We ran r2SCAN+rVV10 on W2GeP (space group P4mm) and found that its E_form is -0.1 eV atom⁻¹.

When orthorhombic ScIn3O6 (space group Pmn2_1, orthorhombic) is calculated with DFT-PBEsol, the E_form is -2.0 eV atom⁻¹.

When monoclinic SnGeSTe (space group Pm, monoclinic) (biaxially strained by +1% in the (100) plane) is calculated with DFT-PBEsol (remark: without LO-TO splitting), the highest phonon wavenumber at q = 0 (without LO–TO splitting) is 213 1/cm.

We ran DFT-PBEsol on tetragonal MgMoAu2 (space group P4/mmm, tetragonal) (at the lattice parameters of MgMoIr2) and found that its mean nearest-neighbor separation is 2.699 Å and its average nearest-neighbor distance at the 12-coordinate Au site is 2.757 Å.

When rhombohedral Zn3Al2Se6 (space group R3, rhombohedral) is calculated with DFT (LDA), the volume per atom is 23 Å³/atom.

When Li3Tl (space group Fm-3m) (at 4.5 GPa) is calculated with SOGGA (remark: without LO-TO splitting), the highest phonon wavenumber at q = 0 (without LO–TO splitting) is 411 1/cm.

When trigonal Ge4S3SeTe4 (space group P3m1, trigonal) is calculated with DFT (LDA) (remark: doubtful: it includes the strain energy of another functional's geometry), the E_form is 0.0 eV atom⁻¹.

We ran DFT (r2SCAN) on Ti4SnN2O (space group P-6m2) and found that its a-axis length is 3.063 Å, its length of lattice vector c is 11.83 Å, its mass per unit volume is 6.119 g/cm3 and its mean nearest-neighbor separation is 2.205 Å.

We ran DFT (LDA) on monoclinic Zn2Sn2Se3Te (space group Cm, monoclinic) and found that its volume per atom is 25 Å³/atom.

We ran DFT (r2SCAN) on monoclinic CsRbAu2Te2Se4 (space group C2, monoclinic) (uniaxial strain ε = +1% along [100]) and found that its volume per atom is 34 Å³/atom.

When orthorhombic Sc3CoPd2Ag3Zn3 (space group Imm2, orthorhombic) is calculated with DFT (r2SCAN), the net spin moment is 0.1 Bohr magnetons per atom.

We ran WC on monoclinic Ga4TeS3Se2 (space group Cm, monoclinic) and found that its theoretical band gap is 1.7 eV.

We ran MS-PBEl on tetragonal NiCuZnAl (space group P4mm, tetragonal) and found that its theoretical band gap is 0.0 eV.

We ran HISS on SrCu2SiS4 (space group I-42m) (+1.2% biaxial strain in the (001) plane) and found that its theoretical Eg (direct) is 2.937 eV, its strain-induced change in total energy is 1.319 meV/atom and its average in-plane stress (σxx + σyy)/2 (tensile > 0) is 0.918 GPa. Experimentally, unstrained SrCu2SiS4 (P31) has a smallest direct gap of 3.4 eV (powder, diffuse reflectance).

We ran hybrid DFT (HSE06) on In2Al2P3As (space group R3m) (+3% biaxial strain in the (0001) plane, other dimensions held) and found that its theoretical band gap is 1.4 eV.

We ran PET-MAD-S 1.6 (machine-learned potential) on HgZn7Te8 (space group P3m1) and found that its volume per atom is 29 Å³/atom.

We ran MACE-MPA-0+D3(BJ) (machine-learned potential) on rhombohedral Ca3Sb2S4Te2 (space group R-3m, rhombohedral) (biaxially strained by -1.5% in the (0001) plane) and found that its softest optical mode frequency at q = 0 (negative if unstable) is 30.98 1/cm.

We ran revPBE0 on tetragonal BaLaS2F (space group P4/nmm, tetragonal) (biaxially strained by +1% in the (100) plane) (remark: without LO-TO splitting) and found that its highest phonon wavenumber at q = 0 (without LO–TO splitting) is 369 1/cm.

We ran DFT-PBEsol on monoclinic Ba2SrCaO4 (space group P2/m, monoclinic) and found that its volume per atom is 18 Å³/atom.

When rhombohedral MgY2GeO6 (space group R-3, rhombohedral) is calculated with hybrid DFT (HSE06), the mass per unit volume is 5.631 g/cm3, the mean nearest-neighbor separation is 1.966 Å, the a-axis length is 5.418 Å, the length of lattice vector c is 12.90 Å and the average nearest-neighbor distance at the 3-coordinate Y site is 2.218 Å.

When tetragonal Hf4PtPd (space group P4/mmm, tetragonal) (uniaxial strain ε = -1.2% along [001]) is calculated with DFT (r2SCAN), the a-axis length is 3.302 Å, the length of lattice vector c is 10.56 Å, the mass per unit volume is 14.64 g/cm3, the mean nearest-neighbor separation is 2.868 Å, the distance from palladium to the closest atom in its first coordination shell is 2.875 Å and the maximum first-shell Pd–neighbour separation r_max is 2.875 Å.

We ran hybrid DFT (HSE06) on cubic Cs2NaMoF6 (space group Fm-3m, cubic) and found that its mass per unit volume is 4.672 g/cm3, its mean nearest-neighbor separation is 2.315 Å, its a-axis length is 8.917 Å and its average nearest-neighbor distance at the 6-coordinate Na site is 2.395 Å.

We ran rev-vdW-DF2 on orthorhombic Al2SSe2 (space group Imm2, orthorhombic) and found that its mh* (harmonic average over directions) is 1.197 m_e, its Voigt–Reuss–Hill shear modulus is 21.97 GPa, its VRH-averaged elastic modulus E is 54.39 GPa, its Poisson's ratio νH in the Hill approximation is 0.238 and its isotropic aggregate VP is 4.340 km s⁻¹.

We ran hybrid DFT (HSE06) on trigonal In2Au2Ag (space group P-3m1, trigonal) (remark: doubtful: it includes the strain energy of another functional's geometry) and found that its E_form is -0.2 eV atom⁻¹.